Calculated properties

Compound & Space group & System & Theory & Remark & Result & measured \\
\hline
C$_{5}$H$_{8}$F$_{4}$N$_{2}$O & C2/c, #15 & (001)-plane biaxial strain: +1.5%, cell clamped out of plane & HSE06+D3(BJ) & doubtful & electron effective mass 2.29 m_e & - \\
WMn4Al & F-43m & - & PBEsol & doubtful & magnetic moment 0.2 μB/atom & - \\
Al$_{2}$N$_{2}$TaTi$_{3}$ & P$\bar{3}$m1, #164 & - & rSCAN & - & density of states within about 0.4 eV of the Fermi level 0.371 states/eV per atom & - \\
Ba$_{2}$CoNPt & P4/mmm, #123 & 6 GPa & r²SCAN & - & volume 21 Å³/atom & - \\
Cl$_{2}$F$_{2}$KRu & P4/mmm, #123 & - & PBEsol & - & magnetic moment 0.2 μB/atom & - \\
HfGe2 & Cmcm & - & PBEsol & - & density of states within about 0.2 eV of the Fermi level 0.277 states/eV per atom; shear modulus (Hill average) 73.55 GPa; Young's modulus (Hill average) 184.5 GPa; Poisson's ratio (Hill average) 0.254; longitudinal speed of sound in a polycrystal 4.663 km/s; transverse speed of sound in a polycrystal 2.678 km/s & - \\
PdSi & C2/m & - & PBEsol & - & density of states within about 0.2 eV of the Fermi level 0.266 states/eV per atom; shear modulus (Hill average) 47.62 GPa; Young's modulus (Hill average) 130.4 GPa; Poisson's ratio (Hill average) 0.369; longitudinal speed of sound in a polycrystal 5.545 km/s; transverse speed of sound in a polycrystal 2.525 km/s & - \\
CoGeLaN & P4/nmm, #129 & - & N12 & - & volume 15 Å³/atom & - \\
SrCuH4 & I4/mcm & - & r²SCAN & - & formation energy -0.1 eV/atom & - \\
AgAlCuS$_{4}$Tl & I$\bar{4}$, #82 & - & PBEsol & - & volume 21 Å³/atom & - \\
Hf$_{5}$S$_{4}$ & I4/m, #87 & - & PET-OMat-S (machine-learned potential) & - & lowest optical phonon at the zone centre (negative if imaginary) 90.19 cm⁻¹ & - \\
C6H6Ga2F2O4 & P-1 & - & rVV10 & - & lowest optical phonon at the zone centre (negative if imaginary) 66.69 cm⁻¹ & - \\
ZrS3 & P21/m & -0.75% uniaxial strain along [001] & r²SCAN+D3(BJ) & - & electron effective mass 0.82 m_e & - \\
Hf$_{2}$O$_{6}$SnZn & R3, #146 & - & rev-vdW-DF2 & - & onset of strong absorption (10 per μm) 3.234 eV; reflectance at 589 nm 15.34 %; refractive index at 589 nm 2.288; extinction coefficient at 589 nm 0.000; refractive index at 193 nm 1.805; extinction coefficient at 193 nm 1.445 & - \\
Ba$_{2}$BiO$_{6}$Ta & R$\bar{3}$, #148 & - & WC & - & calculated smallest direct gap 2.535 eV & Ba2BiO6Ta (R-3): band gap 3.2 eV (film, 40 nm, optical absorption) \\
La2Cu2O5 & Pbam & +2.4% biaxial strain in the (001) plane, other dimensions held & r²SCAN & - & mean distance to the nearest neighbour 2.051 Å; shortest distance from Cu to its first shell of neighbours 1.922 Å; longest distance from Cu to its first shell of neighbours 1.972 Å & - \\
Mg$_{2}$S$_{4}$Sn & Cmc2$_{1}$, #36 & - & r²SCAN & - & formation energy -1.1 eV/atom & - \\
As$_{4}$B$_{5}$Sb & R3m, #160 & - & SCAN & - & formation energy 0.0 eV/atom & - \\
CuGa$_{3}$ & Cmmm, #65 & - & r²SCAN-L & - & density of states within about 0.2 eV of the Fermi level 0.370 states/eV per atom; mean Fermi velocity 11.24 10⁵ m/s & - \\
BeSeTe$_{2}$Zn$_{2}$ & P3m1, #156 & - & r²SCAN & - & elastic constant C13 30.35 GPa; elastic constant C33 118.3 GPa; elastic constant C44 27.39 GPa; Poisson's ratio (Hill average) 0.268; longitudinal speed of sound in a polycrystal 4.306 km/s; transverse speed of sound in a polycrystal 2.424 km/s & - \\
VS3 & P-1 & +1.5% shear strain between [100] and [010] & rVV10 & - & density of states within about 0.4 eV of the Fermi level 0.300 states/eV per atom; largest spin moment on one atom 0.923 μB; energy relative to the unstrained cell 0.386 meV/atom; shear stress 0.427 GPa & - \\
HfTiRh6In4 & Amm2 & -1% biaxial strain in the (001) plane & r²SCAN & - & volume 16 Å³/atom & - \\
Co$_{2}$Fe$_{5}$Ni & I4/mmm, #139 & (001)-plane biaxial strain: -2% & r²SCAN & - & strain normal to the (001) plane 2.327 % & - \\
ordered Ta$_{2.5}$Nb$_{2.5}$Mn & Pmm2, #25 & ordered Pmm2 structure with 41% unlike-atom pairs & r²SCAN & - & density 12.21 g/cm³; mean distance to the nearest neighbour 2.706 Å; lattice constant a 3.220 Å; lattice constant b 4.626 Å; lattice constant c 13.51 Å & - \\